Calculated properties

Crystal  Symmetry  System  Functional  Remark  Result  measured
HfS8W3  P-6m2  -  vdW-DF-cx  -  calculated band gap Eg 0.00 eV  -
Ag3Ni  Pnnm  -  GGA-PBE  -  enthalpy of formation 0.17 eV/atom  -
HgIn4MgS8  F-43m  +3% biaxial strain in the (110) plane  r²SCAN  -  volume per atom 23.8 Å³ per atom  -
Al6Co2RhRu3  Cm  -3.6% biaxial strain in the (001) plane, other dimensions held  GGA-PBEsol  doubtful  density of electronic states g(E) within roughly 0.4 eV on either side of the Fermi level 0.429 states/eV per atom  -
CoGe4NiPd2  Pm  at 3 GPa  LDA  -  density of electronic states g(E) within roughly 0.2 eV on either side of the Fermi level 0.305 states/eV per atom  -
perovskite MgGeO3  Pnma  +3% uniaxial strain along [001]  GGA-PBEsol  -  longest Ge bond length in the first coordination shell 1.931 angstrom; average Poisson strain -0.664 %  -
antifluorite Li2Te  Fm-3m  +0.75% uniaxial strain along [001]  GGA-PBE  -  volumetric mass density 3.386 g/cm³; average nearest-neighbor distance ⟨dNN⟩ 2.825 angstrom; smallest first-neighbour distance of lithium 2.825 angstrom; longest Li bond length in the first coordination shell 2.825 angstrom; average Poisson strain -0.186 %  unstrained Li2Te (fluorite, Fm-3m): density = 3.39 g/cm³ (X-ray)
AuCdSn2  P-3m1  +1.5% biaxial strain in the (10-10) plane  PET-OMat-S (machine-learned potential)  -  E_strain 2.040 meV atom⁻¹; direction-averaged in-plane stress σip (positive for tension) 0.776 GPa  -
CsCrP2Te7  C2  -  GGA-PBE  doubtful: the gap is so narrow that the bands may be inverted  electron band mass 0.24 m₀  -
BaMgNa2O8P2  P-3  -1.5% biaxial strain in the (0001) plane  PET-MAD-S 1.6 (machine-learned potential)  -  volume per atom 11.9 Å³ per atom  unstrained BaMgNa2O8P2 (P-3): volume = 12.17 Å³/atom (diffraction)
O8Si3Sn  Cmmm  -  GGA-PBEsol  -  static dielectric constant 13.8  -
A-type O3Y2  P-3m1  -  GW (G0W0 from PBE)  -  calculated band gap Eg 5.86 eV  O3Y2 (Ia-3): band gap = 5.6 eV (approximate value)
GeSi3  P-4m2  -4.5% biaxial strain in the (001) plane  Tersoff (force field)  without LO-TO splitting  highest optical phonon frequency at Γ 549 1/cm  Si0.75Ge0.25 (diamond-type random alloy, Fd-3m): highest zone-centre phonon = 502 cm⁻¹ (film, 300 K, Raman scattering)
F4FeMg  Cmmm  -2.25% uniaxial strain along [001], other dimensions held  PET-OMat-S (machine-learned potential)  without LO-TO splitting  highest optical phonon frequency at Γ 497 1/cm  -
NW  P63mc  +2% uniaxial strain along [0001]  GGA-PBEsol  -  average Poisson strain -0.630 %  -
C6NbTa5  Pmmm  -3% biaxial strain in the (001) plane  CHGNet 0.3.0 (machine-learned potential)  -  E_strain 18.23 meV atom⁻¹; direction-averaged in-plane stress σip (positive for tension) -9.340 GPa  -